DFT results

At the GGA-PBEsol level, hcp Zn in P63/mmc (-1.2% biaxial strain in the (0001) plane) shows a phonon-induced electrical resistivity parallel to the basal plane at 300 K of 4.674 μΩ·cm, a phonon-limited electrical resistivity ρc at 300 K of 4.920 μΩ·cm, a λ of 0.342 and an electronic MFP λe (T = 300 K) of 20.88 nm. Experimentally, Zn (P63/mmc) has a resistivity of 5.59 μΩ cm (along c, at 273 K, on a single crystal). Experimentally, unstrained Zn (P63/mmc) has an electron–phonon coupling constant of 0.38 (by McMillan's formula, from Tc and Debye temperature, mu* = 0.1). Experimentally, unstrained Zn (hexagonal, P63/mmc) has a resistivity of 5.9 μΩ cm (single crystal, in the basal plane, 298 K).

According to GGA-PBEsol, cubic W in Im-3m (-2% biaxial strain in the (001) plane) has a phonon-induced electrical resistivity parallel to the basal plane at 300 K of 4.779 μΩ·cm, a phonon-limited electrical resistivity ρc at 300 K of 5.069 μΩ·cm, a λ of 0.307 and an electronic MFP λe (T = 300 K) of 17.05 nm. As measured, unstrained W (Im-3m) has a resistivity of 5.5 μΩ cm (bulk value), a resistivity of 5.6 μΩ cm (bulk) and an electron–phonon coupling constant of 0.26 (femtosecond pump-probe reflectivity).